Computed values

Formula	Space group	Case	Method	Remark	Volume [Å3/atom]	experimental value
LiRh2As	Fm-3m, No. 225	at 6 GPa	r²SCAN	-	12.5	-
GeSc2Te4	R3m, No. 160	-	LDA	-	27.2	-
MgV4O8	F-43m, No. 216	-	GGA-PBE	-	11.0	-
HfNi3	P6_3/mmc, No. 194	-	PET-OMat-S (machine-learned potential)	-	12.8	-
CuS (copper(II) sulfide)	P4_2/mmc, No. 131	+0.8% uniaxial strain along [100]	GGA-PBEsol	-	17.5	unstrained CuS (P63/mmc): volume 17.01 Å³/atom (diffraction)
BaS2	C2/c	-	GGA-PBE	-	30.2	volume 29.04 Å³/atom (diffraction)
Ge4Si	Imma	-2% biaxial strain in the (010) plane	SevenNet-l3i5 (machine-learned potential)	-	22.4	-
ordered InSe0.75S0.25	P3m1, No. 156	-	PET-MAD-S 1.6+D3(BJ) (machine-learned potential)	-	28.4	-
MgZn3O4	P3m1	+1% biaxial strain in the (0001) plane	PET-OMAD-S (machine-learned potential)	-	11.9	-
In2GaAl3As6	P3m1	-	PET-OMat-S (machine-learned potential)	-	25.5	-
TiZr2S6	Immm, No. 71	-	GGA-PBE	-	19.6	-
ordered Ga0.6Al0.4P	Cm, No. 8	-	GFN1-xTB (tight binding)	-	22.0	-
BaPbNb2O6	Fm-3m, No. 225	-	vdW-DF-cx	-	13.5	-
Sc4IrPtGa2	R-3m, No. 166	+1.6% biaxial strain in the (0001) plane	PET-OMat-S (machine-learned potential)	-	18.6	-
Ge2Si5	R3m, No. 160	-	GGA-PBEsol	-	20.7	-
FeSb2	I4/mcm	+0.5% uniaxial strain along [001]	GGA-PBEsol	-	18.7	unstrained FeSb2 (Pnnm): volume 20.32 Å³/atom (diffraction)
AuLiTe4	P2/c, No. 13	-	PBE+D3	-	28.2	-
ZrNbSi2O8	P1, No. 1	-	GGA-PBE	-	23.2	-
NbZrGe2O8	P-4m2, No. 115	-	GGA-PBEsol	-	10.5	-
BaMg2P2	P-3m1, No. 164	-	optB88-vdW	doubtful: the cell isn't fully relaxed	25.2	-
MgSc2C2	P-3m1, No. 164	-	rSCAN	-	13.3	-
ScInAl4N6	Cm, No. 8	+3% biaxial strain in the (001) plane	GGA-PBE	-	12.4	-
gamma-copper(I) bromide	-	+2% biaxial strain in the (111) plane	GGA-PBE	-	23.9	unstrained CuBr (F-43m): volume 23.09 Å³/atom (diffraction)
Al3NAs2	P3m1, No. 156	-	GGA-PBE	-	18.8	-
NiHfO3	R-3	-	GGA-PBE	-	11.4	-
Mg3B2O6	Pnnm, No. 58	-	MACE-MPA-0 (machine-learned potential)	-	9.6	volume 9.29 Å³/atom (diffraction)
SrTl	Pm-3m, No. 221	-	PET-MAD-S 1.6 (machine-learned potential)	-	33.4	volume 32.92 Å³/atom (diffraction)
Al5PAs4	I-4	-	GFN1-xTB (tight binding)	-	21.6	-
NbTi3O8	C2/m, No. 12	-	GGA-PBEsol	-	10.7	-
ordered Mg0.5Zn0.5Te	P-4m2, No. 115	+1% biaxial strain in the (001) plane	PET-MAD-S 1.6 (machine-learned potential)	-	31.3	-
ordered Ge0.2Si0.8C	P3m1, No. 156	-	GGA-PBEsol	-	10.7	-
LiZrNbAu	Pmm2, No. 25	-	GGA-PBE	-	18.0	-